According to GGA-PBEsol, SnPb2C3 (#44) (remark: doubtful) has a polycrystalline shear modulus in the Voigt-Reuss-Hill approximation of 67.34 GPa, a Young's modulus E in the Hill approximation of 167.4 GPa, a ν_VRH of 0.243, a polycrystalline longitudinal sound velocity of 4.689 km s⁻¹, an isotropic aggregate V_S of 2.733 km s⁻¹ and a Θ_D (elastic) of 347.8 K.
According to GGA-PBEsol, PbCu2S2 (#139) has a polycrystalline shear modulus in the Voigt-Reuss-Hill approximation of 26.74 GPa, a Young's modulus E in the Hill approximation of 72.51 GPa, a C11 of 136.5 GPa, a C12 of 52.02 GPa, a C13 of 63.35 GPa and a C33 of 123.0 GPa.
At the PET-OMat-S (machine-learned potential) level, SnSi5 (#12) shows a polycrystalline shear modulus in the Voigt-Reuss-Hill approximation of 46.80 GPa, a Young's modulus E in the Hill approximation of 115.9 GPa, a ν_VRH of 0.238, a Vickers hardness (empirical model) of 7.068 GPa, a polycrystalline longitudinal sound velocity of 6.555 km s⁻¹ and an isotropic aggregate V_S of 3.841 km s⁻¹.
According to SevenNet-l3i5 (machine-learned potential), Sc2AlN3 (#164) has a polycrystalline shear modulus in the Voigt-Reuss-Hill approximation of 104.3 GPa, a Young's modulus E in the Hill approximation of 267.4 GPa, a C11 of 369.9 GPa, a C12 of 144.2 GPa, a C13 of 92.89 GPa and a C33 of 436.8 GPa.
At the SevenNet-l3i5 (machine-learned potential) level, PdCoPt3Ni3 (#115) shows a polycrystalline shear modulus in the Voigt-Reuss-Hill approximation of 78.70 GPa, a Young's modulus E in the Hill approximation of 213.4 GPa, a C11 of 319.2 GPa, a C12 of 216.0 GPa, a C13 of 214.8 GPa and a C33 of 295.4 GPa.
At the PET-OMAD-S (machine-learned potential) level, LiMoS2 (R-3m) shows a polycrystalline shear modulus in the Voigt-Reuss-Hill approximation of 41.44 GPa, a Young's modulus E in the Hill approximation of 106.2 GPa, a C11 of 144.2 GPa, a C12 of 38.39 GPa, a C13 of 59.49 GPa and a C33 of 128.0 GPa.
At the PET-OMat-S (machine-learned potential) level, ScNbCo2Sn2 (#160) shows a polycrystalline shear modulus in the Voigt-Reuss-Hill approximation of 39.98 GPa, a Young's modulus E in the Hill approximation of 107.3 GPa, a C11 of 164.4 GPa, a C12 of 86.72 GPa, a C13 of 93.82 GPa and a C33 of 144.8 GPa.
At the PET-OMat-S (machine-learned potential) level, ordered Sn0.5Si0.5O2 (#216) shows a polycrystalline shear modulus in the Voigt-Reuss-Hill approximation of 22.02 GPa, a Young's modulus E in the Hill approximation of 61.77 GPa, a C11 of 120.3 GPa, a C12 of 98.63 GPa and a C44 of 35.21 GPa.
According to PET-OMat-S (machine-learned potential), HfZrSi8C10 (#8) has a polycrystalline shear modulus in the Voigt-Reuss-Hill approximation of 108.2 GPa and a Young's modulus E in the Hill approximation of 271.8 GPa.
According to SevenNet-0 (machine-learned potential), NdSH (#129) has a polycrystalline shear modulus in the Voigt-Reuss-Hill approximation of 41.91 GPa, a Young's modulus E in the Hill approximation of 108.8 GPa, a C11 of 159.3 GPa, a C12 of 68.26 GPa, a C13 of 67.44 GPa and a C33 of 104.4 GPa.
At the rigid-ion Morse (force field) level, MgZnGeO4 (#74) shows a polycrystalline shear modulus in the Voigt-Reuss-Hill approximation of 73.28 GPa and a Young's modulus E in the Hill approximation of 192.3 GPa.
According to PET-MAD-S 1.6 (machine-learned potential), LaYPt4Ge4 (#99) has a polycrystalline shear modulus in the Voigt-Reuss-Hill approximation of 26.71 GPa, a Young's modulus E in the Hill approximation of 74.64 GPa, a C11 of 159.3 GPa, a C12 of 79.31 GPa, a C13 of 115.2 GPa and a C33 of 171.7 GPa.
At the PET-MAD-S 1.6 (machine-learned potential) level, MgCd2ZnS4 (#156) shows a polycrystalline shear modulus in the Voigt-Reuss-Hill approximation of 19.57 GPa, a Young's modulus E in the Hill approximation of 53.09 GPa, a C11 of 86.69 GPa, a C12 of 49.99 GPa, a C13 of 43.20 GPa and a C33 of 109.8 GPa.
At the MACE-MPA-0 (machine-learned potential) level, SrAl2TiO6 (#123) shows a polycrystalline shear modulus in the Voigt-Reuss-Hill approximation of 104.4 GPa, a Young's modulus E in the Hill approximation of 263.4 GPa, a C11 of 326.1 GPa, a C12 of 132.8 GPa, a C13 of 96.65 GPa and a C33 of 351.9 GPa.
At the GGA-PBEsol level, ThHf2O6 (P-31m) shows a polycrystalline shear modulus in the Voigt-Reuss-Hill approximation of 71.12 GPa, a Young's modulus E in the Hill approximation of 187.7 GPa, a highest Γ-point phonon frequency of the simulation cell of 698.2 cm-1, a ν_VRH of 0.319, a polycrystalline longitudinal sound velocity of 5.433 km s⁻¹ and an isotropic aggregate V_S of 2.799 km s⁻¹.
At the DFT-LDA level, wurtzite gallium mononitride shows a polycrystalline shear modulus in the Voigt-Reuss-Hill approximation of 111.4 GPa, a Young's modulus E in the Hill approximation of 281.6 GPa, a C11 of 360.3 GPa, a C12 of 135.4 GPa and a C13 of 98.75 GPa. In the lab, it shows a shear modulus of 123 GPa (isotropic average of measured elastic constants), a Young's modulus of 294 GPa, a C11 of 390 GPa (298 K), a C12 of 145 GPa (298 K) and a C13 of 106 GPa (wurtzite).
At the MACE-MPA-0 (machine-learned potential) level, La2Ru6InSi3 (#25) (remark: doubtful: it relaxed to a cell whose proportions differ from the given one's by over 8%) shows a polycrystalline shear modulus in the Voigt-Reuss-Hill approximation of 34.09 GPa and a Young's modulus E in the Hill approximation of 94.17 GPa.
According to PET-OMat-S (machine-learned potential), TiAgCoAl (#47) has a polycrystalline shear modulus in the Voigt-Reuss-Hill approximation of 46.17 GPa, a Young's modulus E in the Hill approximation of 124.1 GPa, a ν_VRH of 0.344, a polycrystalline longitudinal sound velocity of 5.348 km s⁻¹, an isotropic aggregate V_S of 2.607 km s⁻¹ and a Θ_D (elastic) of 355.4 K.
At the MACE-MPA-0 (machine-learned potential) level, zinc-blende cadmium monoxide shows a polycrystalline shear modulus in the Voigt-Reuss-Hill approximation of 17.81 GPa, a Young's modulus E in the Hill approximation of 50.09 GPa, a C11 of 100.0 GPa, a C12 of 83.83 GPa, a C44 of 29.98 GPa and a ν_VRH of 0.406.
At the MACE-MPA-0 (machine-learned potential) level, Ag2Ga2TeSe3 (#42) shows a polycrystalline shear modulus in the Voigt-Reuss-Hill approximation of 13.49 GPa, a Young's modulus E in the Hill approximation of 36.51 GPa, a ν_VRH of 0.353, a polycrystalline longitudinal sound velocity of 3.288 km s⁻¹, an isotropic aggregate V_S of 1.565 km s⁻¹ and a Θ_D (elastic) of 174.4 K.
At the MACE-MPA-0 (machine-learned potential) level, Pb2ZrHfO6 (#123) (on the lattice of Pb2ZrTiO6) shows a polycrystalline shear modulus in the Voigt-Reuss-Hill approximation of 90.87 GPa, a Young's modulus E in the Hill approximation of 239.0 GPa, a C11 of 336.6 GPa, a C12 of 203.3 GPa, a C13 of 120.3 GPa and a C33 of 381.2 GPa.
According to PET-MAD-S 1.6 (machine-learned potential), cubic perovskite AgMgF3 (#221) has a polycrystalline shear modulus in the Voigt-Reuss-Hill approximation of 43.53 GPa, a Young's modulus E in the Hill approximation of 112.4 GPa, a C11 of 166.1 GPa, a C12 of 51.59 GPa, a C44 of 36.19 GPa and a ν_VRH of 0.291.
According to PET-OMat-S (machine-learned potential), Ta3VC4 (#12) has a polycrystalline shear modulus in the Voigt-Reuss-Hill approximation of 174.7 GPa, a Young's modulus E in the Hill approximation of 438.1 GPa, a ν_VRH of 0.254, a polycrystalline longitudinal sound velocity of 6.544 km s⁻¹, an isotropic aggregate V_S of 3.758 km s⁻¹ and a Θ_D (elastic) of 562.7 K.
According to PBE+D3(BJ), zinc-blende CdS (F-43m) has a polycrystalline shear modulus in the Voigt-Reuss-Hill approximation of 15.82 GPa, a Young's modulus E in the Hill approximation of 43.59 GPa, a C11 of 70.62 GPa, a C12 of 53.95 GPa and a C44 of 24.26 GPa. When CdS (P63mc) is measured, the Young's modulus is 45 GPa. When CdS (hexagonal, P63mc) is measured, the shear modulus is 15 GPa (293 K, polycrystal average from single-crystal data).
At the SevenNet-0 (machine-learned potential) level, LaYAl2O6 (P4/mmm) shows a polycrystalline shear modulus in the Voigt-Reuss-Hill approximation of 108.0 GPa, a Young's modulus E in the Hill approximation of 273.2 GPa, a C11 of 324.9 GPa, a C12 of 130.3 GPa, a C13 of 125.3 GPa and a C33 of 328.8 GPa.
At the GGA-PBEsol level, ordered InSb0.6As0.4 (#119) shows a polycrystalline shear modulus in the Voigt-Reuss-Hill approximation of 22.00 GPa, a Young's modulus E in the Hill approximation of 57.02 GPa, a C11 of 80.68 GPa, a C12 of 23.72 GPa, a C13 of 36.53 GPa and a C33 of 65.00 GPa.
At the MACE-MPA-0 (machine-learned potential) level, Cr (Im-3m) shows a polycrystalline shear modulus in the Voigt-Reuss-Hill approximation of 136.6 GPa, a Young's modulus E in the Hill approximation of 334.4 GPa, a C11 of 461.6 GPa, a C12 of 71.71 GPa, a C44 of 107.3 GPa and a ν_VRH of 0.224. Experimentally, Cr (Im-3m) has a shear modulus of 115.4 GPa, a Young's modulus of 290 GPa (wire), a C11 of 339.8 GPa (bcc, 298 K), a C12 of 67.8 GPa (single crystal, 300 K), a C44 of 100.8 GPa (single crystal, 300 K) and a Poisson's ratio of 0.21 (293 K).
At the GGA-PBEsol level, Sr2InSbO6 (#123) (on the lattice of Ba2InSbO6) shows a polycrystalline shear modulus in the Voigt-Reuss-Hill approximation of 38.15 GPa, a Young's modulus E in the Hill approximation of 102.9 GPa, a C11 of 242.3 GPa, a C12 of 62.75 GPa, a C13 of 52.95 GPa and a C33 of 203.9 GPa.
At the Stillinger-Weber (force field) level, ordered Cd0.625Zn0.375S (#8) shows a polycrystalline shear modulus in the Voigt-Reuss-Hill approximation of 34.29 GPa, a Young's modulus E in the Hill approximation of 87.72 GPa, a ν_VRH of 0.279, a polycrystalline longitudinal sound velocity of 4.926 km s⁻¹, an isotropic aggregate V_S of 2.726 km s⁻¹ and a Θ_D (elastic) of 318.8 K.
At the rigid-ion Morse (force field) level, BaSr2Ti3O9 (P-3m1) shows a polycrystalline shear modulus in the Voigt-Reuss-Hill approximation of 92.46 GPa, a Young's modulus E in the Hill approximation of 234.1 GPa, a C11 of 313.5 GPa, a C12 of 104.8 GPa, a C13 of 81.66 GPa and a C33 of 334.9 GPa.
According to PBE+D3(BJ), Al2AsBi (P3m1) (remark: doubtful) has a polycrystalline shear modulus in the Voigt-Reuss-Hill approximation of 27.10 GPa, a Young's modulus E in the Hill approximation of 69.58 GPa, a C11 of 92.09 GPa, a C12 of 41.47 GPa, a C13 of 25.29 GPa and a C33 of 115.0 GPa.
According to PET-MAD-S 1.6 (machine-learned potential), lanthanum mononitride (#225) (on the lattice of LaO) has a polycrystalline shear modulus in the Voigt-Reuss-Hill approximation of 83.75 GPa, a Young's modulus E in the Hill approximation of 214.9 GPa, a C11 of 317.1 GPa, a C12 of 89.16 GPa, a C44 of 68.02 GPa and a ν_VRH of 0.283.